Simulation summary

YNi3Si2 in #191 by HSE -> density of states within about 0.2 eV of the Fermi level 0.469 states/eV per atom
UNi4Zn in #216, +1.6% equibiaxial strain in (001) by r2SCAN+SOC -> density of states within about 0.2 eV of the Fermi level 1.244 states/eV per atom, energy relative to the unstrained cell 4.780 meV/atom, mean in-plane stress, positive in tension 3.514 GPa
BaLaFeNbO6 in #82 by vdW-DF2 (remark: doubtful: it includes the strain energy of another functional's geometry) -> formation energy -3.0 eV/atom
BiNbO4 in Cmc21, +0.75% biaxial strain in the (001) plane by GGA-PBEsol -> volume 14 Å³/atom [measured: unstrained BiNbO4 (P-1): volume 13.55 Å³/atom (diffraction)]
BaNi3Si in P4/nmm by r2SCAN+rVV10 -> formation energy -0.1 eV/atom
hexagonal Ni3In, uniaxial strain ε = -1.6% along [0001] by PET-OMat-S (machine-learned potential) -> volume 13 Å³/atom
In3Ga4P6As in R3m, +2% biaxial strain in the (0001) plane by GGA-PBEsol -> hole mass (harmonic mean over directions) 0.330 m_e, energy relative to the unstrained cell 8.239 meV/atom, mean in-plane stress, positive in tension 2.905 GPa
Zr2Nb2CN in #156 by PET-OMAD-S (machine-learned potential) (remark: without LO-TO splitting) -> highest zone-center phonon 592 cm-1